Crystal	Symmetry	Case	Theory	Remark	Result	expt.
AuRbBr4	#14	(001) slab, d_slab = 4.4 Å	HSE	-	computed direct band gap 2.580 eV	-
Ga4TeSeS2	#6	isolated sheet, 2 ML	HSE06+D3	-	computed direct band gap 2.103 eV	-
MoW3S7Se	#6	isolated sheet, 2 ML	DFT-LDA	-	computed direct band gap 1.447 eV	-
IrNaS2	#164	(10-10) slab, d_slab = 12.6 Å	HSE	-	computed direct band gap 1.307 eV	-
KPbF2Br	Cmcm	-	r²SCAN	-	computed direct band gap 4.748 eV	-
CaSr2I6	#12	isolated sheet, 1L	HSE06+D3	-	computed direct band gap 5.302 eV	-
GaInTe3	#9	-	HSE12s	-	computed direct band gap 1.438 eV	-
Ga4ZnAs4S	#160	(11-20) slab, d_slab = 4.0 Å	GGA-PBEsol	-	computed direct band gap 1.829 eV	-
GaHgSbTe	#160	-	HSE	-	computed direct band gap 0.152 eV	-
Li2O	#136	(001) slab, d_slab = 10.7 Å	HSE	-	computed direct band gap 4.465 eV	-
BaSiF6	#225	(110) slab, d_slab = 12.1 Å	r²SCAN	-	computed direct band gap 6.054 eV	-
Pb3SeTe2	#15	-	HISS	-	computed direct band gap 1.153 eV	-
AlAg2BO4	#82	(100) slab, d_slab = 4.8 Å	GGA-PBEsol	-	computed direct band gap 2.048 eV	-
Ge2Si	#4	-	HSE	-	computed direct band gap 1.386 eV	-
scheelite WSrO4	#88	(101) slab, d_slab = 4.9 Å	HISS	-	computed direct band gap 7.168 eV	-
GeHfO3	R3m	(11-20) surface, 11.5 Å film	rev-vdW-DF2	-	computed direct band gap 2.841 eV	-
CdI2	P-3m1	sheet, 4 layers	HSE03	-	computed direct band gap 3.275 eV; reciprocal of the direction-averaged inverse hole effective mass 0.863 m_0	CdI2 (P63mc): smallest direct gap 3.8 eV (at an unstated temperature, by optical reflectivity, on a single crystal)
TiCaF6	-	film with its surfaces parallel to the (001) planes, thickness ~8 Å, H replacing the outermost F atoms	HSE12s	-	computed direct band gap 4.872 eV	-
SrGeF	#166	(11-20) slab, d_slab = 4.1 Å	HSE	-	computed direct band gap 1.206 eV	-
In2Sr2O5	-	film with its surfaces parallel to the (100) planes, approximately 14 Å thick, indexed in the ordered unit cell, with Ca on the outermost Sr sites	HSE	-	computed direct band gap 3.186 eV	-
Al4InP2As3	#44	(100) slab, d_slab = 8.0 Å	PBEsol+D3(BJ)	-	computed direct band gap 1.282 eV	-
PbCuAsO4	#2	-	r2SCAN+SOC	-	computed direct band gap 2.123 eV	-
InScSr	#129	(100) slab, d_slab = 12.3 Å	HSE	-	computed direct band gap 0.391 eV	-
CdAt2	#164	isolated sheet, 2 ML	HSE06+D3	-	computed direct band gap 2.560 eV	-
AlB3P2As2	#156	(11-20) slab, d_slab = 5.1 Å	HSE	-	computed direct band gap 0.624 eV	-
AlNaSe2	#15	(010) slab, d_slab = 4.4 Å	HSE	-	computed direct band gap 4.099 eV	-
Pb2Sn2S3Te	P-1	(100) surface, 13.8 Å film	HSE	doubtful: the cells may differ in a second way, such as a distortion that only some of them made, so their differences needn't come from the stated change	computed direct band gap 1.490 eV	-
PtSrO3	#148	(11-20) slab, d_slab = 11.1 Å	HSE	-	computed direct band gap 2.156 eV	-
GaCd2AgSe4	#8	(010) slab, d_slab = 6.3 Å	HSE	-	computed direct band gap 2.224 eV	bulk GaCd2AgSe4 (Pmn21): band gap 1.7 eV (293 K, optical absorption edge)
SnCsF3	#62	-	HISS+SOC	doubtful: this method may have relaxed the cell to another structure than the given one	computed direct band gap 5.014 eV	-
Au2Rb4O	#12	(010) slab, d_slab = 6.5 Å	vdW-DF-cx	-	computed direct band gap 1.463 eV	-
SnAg2BeS4	#121	(100) slab, d_slab = 7.9 Å	HSE	-	computed direct band gap 1.692 eV	-